{"formula": "TlGaPBi", "sg": "Cc", "xc": "PBEsol+D3(BJ)", "average DOS within approximately ±0.2 eV of the Fermi level [states/eV per atom]": 0.054}
{"formula": "Mg6S3OSe2", "sg": "P1", "xc": "HSE", "highest Gamma-point phonon wavenumber of the calculated cell [1/cm]": 437.4, "ΔH_mix relative to Mg3S2Se (Cc) and Mg3O2Se (Cc) [meV/atom]": 31.27}
{"formula": "KAuSe2", "sg": "P4/mbm", "case": "-3% biaxial (100) strain at constant perpendicular cell length", "experiment": "unstrained KAuSe2 (P4/mbm): highest zone-centre phonon = 231 cm⁻¹ (far-infrared absorption)", "xc": "GGA-PBEsol", "remark": "without LO-TO splitting", "highest optical phonon frequency at Γ [1/cm]": 236}
{"formula": "Ti3Ru", "sg": "Immm", "xc": "GGA-PBEsol", "intrinsic resistivity at 300 K [μΩ·cm]": 33.7}
{"formula": "SrCaMgPAs", "sg": "Cmc21", "xc": "r2SCAN+D3(BJ)", "average high-frequency dielectric constant": 7.348, "n_avg (long-wavelength limit, mean over directions)": 2.711}
{"formula": "Ni4Zn3Al", "sg": "I4/mmm", "case": "lattice parameters set to Pt4Zn3Al values", "xc": "r²SCAN", "lowest zone-centre optic mode frequency (negative when imaginary) [1/cm]": 100.3}
{"formula": "ZnPbSn2S2Se2", "sg": "P2/m", "xc": "r²SCAN", "mass density [g/cm³]": 6.121, "nearest-neighbor distance averaged over all atoms [Å]": 2.702, "lattice parameter a [Å]": 6.964, "lattice parameter b [Å]": 4.203, "lattice parameter c [Å]": 7.091, "lattice parameter β (conventional cell) [degrees]": 106.9}
{"formula": "Re5Ga", "sg": "Cmmm", "case": "+3% equibiaxial strain in (100)", "xc": "HSE", "calculated VBM–CBM gap [eV]": 0.00}
{"formula": "ordered Mg0.5Zn0.5Se", "sg": "R3m", "case": "-3.6% equibiaxial strain in (0001)", "xc": "r²SCAN", "lattice parameter a [Å]": 3.952, "lattice parameter c [Å]": 20.66, "mass density [g/cm³]": 4.414, "nearest-neighbor distance averaged over all atoms [Å]": 2.453, "shortest Mg nearest-neighbour distance [Å]": 2.495, "longest center-to-vertex distance in the Mg coordination polyhedron [Å]": 2.567}
{"formula": "MgZnSn2As4", "sg": "I-4", "case": "+2% biaxial strain in the (100) plane", "xc": "GGA-PBEsol", "E(ε) − E(0) [meV/atom]": 4.450, "⟨σ∥⟩ (tension positive) [GPa]": 1.314}
{"formula": "RbGaBr2Cl", "sg": "P-1", "xc": "HSE", "calculated VBM–CBM gap [eV]": 4.41}
{"formula": "ZnPb2S3", "sg": "Immm", "xc": "LAK", "calculated VBM–CBM gap [eV]": 0.69}
{"formula": "TaPd5", "sg": "Cmmm", "case": "+1.6% equibiaxial strain in (010)", "xc": "HSE12s+SOC", "volume per atom [A^3/atom]": 15.3}
{"formula": "KRb3Br3ClF4", "sg": "Amm2", "xc": "HSE", "remark": "doubtful: it includes the strain energy of another functional's geometry", "ΔH_mix relative to KRb3Cl4F4 (Amm2) and KRb3Br4F4 (Amm2) [meV/atom]": -1.874}
{"formula": "VWRhPt", "sg": "Pmmm", "case": "under +3% shear between [100] and [001]", "xc": "HSEsol", "average DOS within approximately ±0.2 eV of the Fermi level [states/eV per atom]": 0.381, "mean carrier speed at the Fermi energy [10⁵ m/s]": 7.466, "E(ε) − E(0) [meV/atom]": 7.672, "shearing stress (τ) [GPa]": 5.937}
{"formula": "Ta2FeCoPd4", "sg": "Cmmm", "xc": "r²SCAN", "ΔHf [eV/atom]": -0.27}